Pd3Cu2AgIn2 (R3m); optPBE-vdW (remark: doubtful: it includes the strain energy of another functional's geometry); ΔEf: -0.23 eV per atom
MgCd₂Hg₂Se₅ (I4̄m2, #119), +1.6% (001) biaxial strain, out-of-plane dimension fixed; r2SCAN meta-GGA; computed min. direct gap: 0.455 eV
C₂N₂S₃ (Pnma, #62), pressure: 6 GPa; HSE06+D3; mean atomic volume: 15.1 Å³ per atom [experiment: C2N2S3 (Pnma) at ambient pressure: volume = 19.37 Å³/atom (diffraction)]
WS₂, nanosheet; GFN1-xTB (tight binding); computed min. direct gap: 2.159 eV
C₁₈H₁₂N₄ (P1̄, #2), pressure: 2 GPa; PET-OMAD-S+D3(BJ) (machine-learned potential); mean atomic volume: 9.0 Å³ per atom [experiment: C18H12N4 (P-1) at ambient pressure: volume = 11.19 Å³/atom (295 K, diffraction)]
TaNbO₅ (Cm, #8); MGGAC; computed electronic band gap: 3.57 eV
MgMnCu₄Cd₂ (P4/mmm, #123); vdW-DF2; density of states within about 0.4 eV of the Fermi energy: 0.422 states/eV per atom; max. atomic spin moment ms: 3.723 μ_B
CH₄N₂S (P2₁/c, #14), pressure: 4 GPa; HISS; conduction-band effective mass: 1.28 m0